{"compound": "FePt₂Cr₂Te₄", "space_group": "P3m1, No. 156", "method": "DFT-r2SCAN", "formation energy [eV/atom]": -0.28}
{"compound": "Au2Se", "space_group": "Pn-3m", "method": "r2SCAN+rVV10", "formation energy [eV/atom]": 0.10}
{"compound": "RbSbO₃", "space_group": "R3̄, No. 148", "method": "DFT-r2SCAN", "formation energy [eV/atom]": -1.74}
{"compound": "NO₂", "space_group": "P2₁/m, No. 11", "method": "rev-vdW-DF2", "formation energy [eV/atom]": -0.21}
{"compound": "V2Te3", "space_group": "C2/m", "method": "r2SCAN+rVV10", "formation energy [eV/atom]": -0.56}
{"compound": "AlTi₃N₅", "space_group": "I4₁/amd, No. 141", "method": "DFT-r2SCAN", "formation energy [eV/atom]": -1.55}
{"compound": "Zn₂ZrGeN₄", "space_group": "Pc, No. 7", "method": "DFT-r2SCAN", "formation energy [eV/atom]": -0.71}
{"compound": "CeCu2O4", "space_group": "I41/a", "method": "r2SCAN+U", "formation energy [eV/atom]": -2.04}
{"compound": "Ga2Se", "space_group": "P-3m1", "method": "r2SCAN+rVV10", "formation energy [eV/atom]": -0.40}
{"compound": "V₂WO₇", "space_group": "P2₁, No. 4", "method": "r2SCAN+U+rVV10", "formation energy [eV/atom]": -2.33}
{"compound": "LaNiB", "space_group": "P2₁3, No. 198", "method": "DFT-r2SCAN", "formation energy [eV/atom]": -0.34}
{"compound": "ZnMn₄O₅", "space_group": "I4̄, No. 82", "method": "r2SCAN+U", "formation energy [eV/atom]": -1.90}
{"compound": "Ba₂La₂NiAs₄", "space_group": "P6₃/mmc, No. 194", "method": "DFT-r2SCAN", "formation energy [eV/atom]": -1.28}
{"compound": "CuMgMnPtSe₄", "space_group": "P3̄m1, No. 164", "method": "r2SCAN+rVV10", "formation energy [eV/atom]": -0.70}
{"compound": "WMo3N6", "space_group": "P63/mcm", "method": "DFT-r2SCAN", "formation energy [eV/atom]": -0.57}
{"compound": "Ag₆O(SeO₄)₂", "space_group": "Fm3̄m, No. 225", "system": "NSP calculation", "method": "DFT-HSE06", "formation energy [eV/atom]": -0.37}
{"compound": "LiBi2OsO6", "space_group": "R3", "method": "DFT-HSE06", "formation energy [eV/atom]": -1.21}
{"compound": "naphthalene (C₁₀H₈)", "expt.": "formation enthalpy 78.53 kJ/mol (298.15 K, combustion calorimetry)", "method": "r2SCAN+rVV10", "formation energy [eV/atom]": -0.01}
{"compound": "Cu₂PdGeO₅", "space_group": "P1̄, No. 2", "method": "r2SCAN+U", "formation energy [eV/atom]": -1.14}
{"compound": "V₂AsO₆", "space_group": "Pc, No. 7", "method": "r2SCAN+U", "formation energy [eV/atom]": -2.12}
{"compound": "Li3Ni2Fe3O8", "space_group": "P4332", "method": "r2SCAN+U", "formation energy [eV/atom]": -1.76}
{"compound": "Fe₃N", "space_group": "C222₁, No. 20", "method": "DFT-r2SCAN", "formation energy [eV/atom]": -0.02}
{"compound": "Ti₂MoFe₆", "space_group": "R3̄m, No. 166", "method": "DFT-r2SCAN", "formation energy [eV/atom]": -0.06}
{"compound": "Mo₃N₄", "space_group": "P321, No. 150", "method": "DFT-r2SCAN", "formation energy [eV/atom]": -0.46}
{"compound": "In₂Ta₂O₅", "space_group": "Pm, No. 6", "method": "DFT-r2SCAN", "formation energy [eV/atom]": -2.29}
{"compound": "CaCo₂P₂", "space_group": "P4/nmm, No. 129", "method": "DFT-r2SCAN", "formation energy [eV/atom]": -0.76}
{"compound": "Ba₂ZnZrS₅", "space_group": "P1̄, No. 2", "method": "DFT-r2SCAN", "formation energy [eV/atom]": -1.90}
{"compound": "InV₃O₈", "space_group": "C2/c, No. 15", "method": "r2SCAN+U", "formation energy [eV/atom]": -2.32}
{"compound": "WCuSi", "space_group": "P3̄m1, No. 164", "method": "DFT-r2SCAN", "formation energy [eV/atom]": 0.18}
{"compound": "PtAgC", "space_group": "P3̄, No. 147", "method": "DFT-r2SCAN", "formation energy [eV/atom]": 0.00}
{"compound": "Ca₃Co₅Al₂Si₅", "space_group": "Pmm2, No. 25", "method": "DFT-r2SCAN", "formation energy [eV/atom]": -0.45}
{"compound": "Zn5Fe5GaGeS16", "space_group": "P1", "method": "DFT-r2SCAN", "formation energy [eV/atom]": -0.65}